Computed values

Within LDA, Hf2TaS3Te3 (space group P3m1) is found to have a density of states within about 0.2 eV of the Fermi level of 0.520 states/eV per atom.

AuAl4Si (space group P4/mmm) was studied in PET-OMat-S (machine-learned potential), where its lowest optical phonon at the zone centre (negative if imaginary) equals 109.6 cm⁻¹.

Experimentally, HfO2 (monoclinic, P21/c) has a smallest direct gap of 5.61 eV (powder, 300 K, diffuse reflectance). Within CAM-B3LYP, HfO2 (space group Pca21) is found to have a computed smallest direct gap of 9.511 eV.

Within SevenNet-0 (machine-learned potential), BaCaBeSb2 (space group Cmc21) is found to have a shear modulus (Hill average) of 16.22 GPa, a Young's modulus (Hill average) of 42.74 GPa, a Poisson's ratio (Hill average) of 0.318, a longitudinal speed of sound in a polycrystal of 3.598 km/s, a transverse speed of sound in a polycrystal of 1.859 km/s and an elastic Debye temperature of 198.5 K.

Within GFN1-xTB (tight binding), GaAl2P3 (space group Cmc21) is found to have a volume of 21.8 Å³ per atom.

Ta3WO6 (space group R3) was studied in r2SCAN+D3(BJ)-ATM, where its volume equals 11.2 Å³ per atom.

Within r2SCAN0, HgCd3ZnTe5 (space group R3m) is found to have a computed band gap of 1.94 eV.

Within HISS, TiAg2 (space group P4/nmm) is found to have a volume of 17.4 Å³ per atom.

Within PBEsol+D3, InS (space group Pnnm) (+1% equibiaxial strain in (001), other strain components zero) (remark: doubtful: it relaxed to a cell whose proportions differ from the given one's by over 8%) is found to have an energy relative to the unstrained cell of 1.729 meV/atom and a mean in-plane stress, positive in tension of 1.199 GPa.

L21 Ni2CuSb was studied in BEEF-vdW (remark: without LO-TO splitting), where its highest zone-center phonon frequency equals 200 cm⁻¹.

Within r²SCAN, K2CaIBr3 (space group Cm) (remark: without LO-TO splitting) is found to have a highest zone-center phonon frequency of 200 cm⁻¹.

Zr3Rh2NiGa3 (space group P-62m) was studied in r²SCAN, where its density equals 8.381 g/cm³, its mean distance to the nearest neighbour equals 2.623 Å, its lattice constant a equals 7.150 Å, its lattice constant c equals 3.344 Å and its mean distance from the Rh site to its 9 nearest neighbours equals 2.739 Å.

Experimentally, Ba2ErSbO6 (Fm-3m) has a volume of 14.80 Å³/atom (diffraction). Ba2ErSbO6 (space group Fm-3m) was studied in LDA+U, where its volume equals 14.3 Å³ per atom.

Cs3KH4 (space group Pm-3m) was studied in LDA, where its volume equals 27.0 Å³ per atom.

RbNaAg2Se2Te4 (space group C2) was studied in GGA-PBEsol (remark: doubtful: the cell and its end members may not have kept one structure), where its energy of mixing from RbAgSeTe2 and NaAgSeTe2 in the C2/c structure equals 9.338 meV/atom.

Within LAK, KLi2CuO2 (space group I4/mmm) (remark: doubtful: it includes the strain energy of another functional's geometry) is found to have a formation energy of -1.47 eV per atom.